{"compound": "La3YO6", "space_group": "R-3", "method": "r²SCAN", "total magnetic moment per atom [μB/atom]": 0.00}
{"compound": "ZrFeGe2", "space_group": "Pbam", "method": "r²SCAN", "total magnetic moment per atom [μB/atom]": 0.00}
{"compound": "Co2TiSi", "space_group": "Fm-3m", "method": "r²SCAN", "total magnetic moment per atom [μB/atom]": 0.50, "experiment": "saturation moment per atom 0.49 μB (L2_1 Heusler, 5 K, SQUID magnetometry)"}
{"compound": "Cu8MnSn3Se4S8", "space_group": "Cm", "method": "r²SCAN", "remark": "the magnetic order is undecided", "total magnetic moment per atom [μB/atom]": 0.14}
{"compound": "Sc11Ga20MoO48", "space_group": "P1", "method": "r²SCAN", "total magnetic moment per atom [μB/atom]": 0.04}
{"compound": "Sc2Zn2Al", "space_group": "Cmmm", "method": "r²SCAN", "total magnetic moment per atom [μB/atom]": 0.00}
{"compound": "Ni6GeSi", "space_group": "P4/mmm", "method": "r²SCAN", "total magnetic moment per atom [μB/atom]": 0.00}
{"compound": "NdTe", "space_group": "Fm-3m", "method": "r²SCAN", "remark": "4f moments left out", "total magnetic moment per atom [μB/atom]": 0.00}
{"compound": "Ca3Mo2O7", "space_group": "Cmc21", "method": "r2SCAN+U", "total magnetic moment per atom [μB/atom]": 0.00}
{"compound": "Sr24Hf6O35Se", "space_group": "P1", "method": "r²SCAN", "total magnetic moment per atom [μB/atom]": 0.00}
{"compound": "Ta2Ga", "space_group": "P42/mnm", "method": "r²SCAN", "total magnetic moment per atom [μB/atom]": 0.00}
{"compound": "CrVO4-type InVO4", "method": "HSE06", "total magnetic moment per atom [μB/atom]": 0.00}
{"compound": "Na2ZnGeO4", "space_group": "Pc", "method": "r2SCAN+rVV10", "total magnetic moment per atom [μB/atom]": 0.00}
{"compound": "Mn16PtCr7O32", "space_group": "P-1", "method": "HSE06", "remark": "the magnetic order is undecided", "total magnetic moment per atom [μB/atom]": 0.07}
{"compound": "RuIr2Si2", "space_group": "P-3m1", "method": "r²SCAN", "total magnetic moment per atom [μB/atom]": 0.00}
{"compound": "TiRhAs", "space_group": "Pnma", "method": "LDA", "total magnetic moment per atom [μB/atom]": 0.00}
{"compound": "Zn4Te3Se", "space_group": "Pmm2", "method": "HSE06+D3", "total magnetic moment per atom [μB/atom]": 0.00}
{"compound": "ordered TbTe0.25Se0.75", "space_group": "P63/mmc", "method": "r2SCAN+rVV10", "remark": "4f moments left out", "total magnetic moment per atom [μB/atom]": 0.00}
{"compound": "CeAuGe", "space_group": "P63mc", "method": "r²SCAN", "remark": "the magnetic order is undecided", "total magnetic moment per atom [μB/atom]": 0.00}
{"compound": "Cd3SiO5", "space_group": "P4/nmm", "method": "r²SCAN", "total magnetic moment per atom [μB/atom]": 0.00}
{"compound": "Ca2Cu12Zn5", "space_group": "R-3m", "method": "r²SCAN", "total magnetic moment per atom [μB/atom]": 0.00}
{"compound": "Ti3V3C", "space_group": "Fd-3m", "method": "r²SCAN", "total magnetic moment per atom [μB/atom]": 0.10}
{"compound": "chalcopyrite CuGaS2", "method": "r2SCAN+rVV10", "total magnetic moment per atom [μB/atom]": 0.00}
{"compound": "Hf2InN", "space_group": "P63/mmc", "method": "r²SCAN", "total magnetic moment per atom [μB/atom]": 0.00}